RbHBrI (space group Pm, #6) (same cell size and shape as CsHBrI) was studied in PBEsol, where its computed smallest direct gap equals 3.716 eV.
Within PBEsol, Ag₂Pb₂S₃ (space group C2/m, #12) (same cell size and shape as Na₂Pb₂S₃) is found to have a computed smallest direct gap of 0.623 eV.
Within vdW-DF2, beta-Ga2O3 (space group C2/m) (-0.8% uniaxial strain along [100]) is found to have a computed smallest direct gap of 1.550 eV. In experiments on unstrained Ga2O3 (β, C2/m), the smallest direct gap is 4.9 eV (ARPES).
chalcopyrite MgGeP₂ was studied in M11, where its computed smallest direct gap equals 5.945 eV. In the lab, MgGeP2 (sphalerite, F-43m) shows a band gap of 2.0 eV.
AsOBr (space group P4/nmm, #129) (same cell size and shape as SbOBr) was studied in DD-RSH-CAM, where its computed smallest direct gap equals 1.905 eV.
InAlO3 (space group R-3) was studied in PBEsol, where its computed smallest direct gap equals 2.806 eV.
Within rVV10, ZrSn₂S₂Se₄ (space group P3m1, #156) (ε_[0001] = -1.2%, uniaxial) is found to have a computed smallest direct gap of 0.788 eV.
Within M06-SX, SiP (space group R3m, #160) (ε_[11̄00] = +2%, uniaxial) is found to have a computed smallest direct gap of 2.550 eV. In the lab, unstrained SiP (Cmc21) shows a band gap of 1.71 eV.
Within HSE06, CsRbHCl (space group R3m) (-0.8% biaxial strain in the (0001) plane) is found to have a computed smallest direct gap of 4.508 eV, an energy relative to the unstrained cell of 0.281 meV/atom and a mean in-plane stress, positive in tension of -0.160 GPa.
Y₂O₂Te (space group I4/mmm, #139) was studied in SCAN0, where its computed smallest direct gap equals 4.089 eV.
SrCaI4 (space group P2/m) was studied in rev-vdW-DF2, where its computed smallest direct gap equals 3.449 eV.
Within HSE06, MgHgZn2Se4 (space group R3m) is found to have a computed smallest direct gap of 1.319 eV.
Within rMS-RPBEl, ordered AlP₀.₇₅Sb₀.₂₅ (space group P3m1, #156) (same cell size and shape as Ga₄P₃Sb) is found to have a computed smallest direct gap of 0.757 eV.
Within DD-PBE0, CdZn2S2Se (space group C222) is found to have a computed smallest direct gap of 1.752 eV.
Within HSE06, rock-salt PbSe (ε_biax = +2.4% in the (110) plane, all other strains zero) is found to have a computed smallest direct gap of 0.938 eV, an energy relative to the unstrained cell of 11.87 meV/atom and a mean in-plane stress, positive in tension of 2.553 GPa. Experimentally, unstrained PbSe (rocksalt, Fm-3m) has a smallest direct gap of 0.29 eV (300 K, direct).
Ga5AlP3As3 (space group P3m1) was studied in HISS, where its computed smallest direct gap equals 2.138 eV.
ZrSe₂Br₂ (space group C2/m, #12) ((001) biaxial strain, ε = -1.2%) was studied in DD-RSH-CAM+SOC, where its computed smallest direct gap equals 2.530 eV.
AcHgO6I (space group P312) (-3% biaxial strain in the (0001) plane) was studied in DD-PBE0+SOC, where its computed smallest direct gap equals 4.159 eV.
Within B3LYP+SOC, ordered Ge₀.₆₂₅Si₀.₃₇₅ (space group Cm, #8) is found to have a computed smallest direct gap of 1.428 eV.
Within HSE06, zinc-blende AlN is found to have a computed smallest direct gap of 5.568 eV. As measured, AlN (F-43m) has a smallest direct gap of 5.93 eV (film, spectroscopic ellipsometry).
ordered Mg₀.₇₅Zn₀.₂₅O (space group Cmmm, #65) (under 2 GPa pressure) was studied in LDA, where its computed smallest direct gap equals 3.546 eV.
Within PBEsol, Ba2AgAs (space group R-3m) (on the lattice of Ba2AgP) is found to have a computed smallest direct gap of 0.557 eV.
Ca₂AuO₂Br (space group R3̄m, #166) (ε_biax = -4.5% in the (0001) plane, all other strains zero) was studied in LDA, where its computed smallest direct gap equals 2.807 eV.
Within HSE06, BAl3P3Sb (space group Amm2) is found to have a computed smallest direct gap of 1.565 eV and a hole mass (harmonic mean over directions) of 0.285 m_e.